| crystal | space group | case | experiment | method | remark | result |
|---|---|---|---|---|---|---|
| AlGaSb₂ | Pmn2₁ | - | - | MACE-MPA-0 (machine-learned potential) | - | energy of formation -0.17 eV per atom |
| TaNO(100) slab | C2/m | 12.4 Å thick | - | PW91 | - | electron affinity 4.69 eV |
| HfZr₃O₈ | I4̄2m | - | - | GW (G0W0 from PBEsol) | - | theoretical band gap 5.80 eV |
| InGaAl₂N₄ | Pm | neutral Al-on-In antisite defect, simulation box of 32 atoms | - | DFT-PBE | - | mean outward shift of the defect site's first shell of neighbours -0.201 Å; largest shift of a host atom 0.206 Å |
| Ga₂AsSb(112̄0) slab | P3m1 | 8.3 Å thick | - | DFT-r2SCAN | - | surface energy 0.47 J/m² |
| P2-type NaCoO₂ | - | neutral Co vacancy defect, 32-atom simulation cell, with respect to the elemental phases | - | DFT-PBEsol | - | defect formation energy 3.35 eV |
| Zr₃Al(111) slab | Pm3̄m | 7.6 Å thick | - | BLYP | doubtful: it includes the strain energy of another functional's geometry | surface energy 1.41 J/m² |
| Sn3SiC4 | P-43m | neutral Sn-on-Si antisite, 32-atom cell | - | DFT-r2SCAN | - | theoretical widest gap near the Fermi level 1.819 eV; theoretical gap between filled and empty levels 1.819 eV |
| Cu₁₂AlZnBi₂ | P6̄m2 | - | - | AM05 | doubtful: it includes the strain energy of another functional's geometry | energy of mixing from Cu6AlBi and Cu6ZnBi in the P-6m2 structure -0.424 meV/atom |
| InTi₂N | P6₃/mmc | - | a = 3.077, c = 14.021 Å (powder, X-ray diffraction) | DFT-PBE | - | lattice constant a 3.095 Å; lattice constant c 14.05 Å |
| MoN | - | (11-20) film, about 9 Å thick, with Ti for the outermost Mo | - | DFT-PBEsol | - | work function 3.77 eV |
| InGaAlAs3 | P3m1 | (11-20) surface, 4.2 Å film | - | DFT-PBE | - | theoretical smallest direct gap 1.815 eV |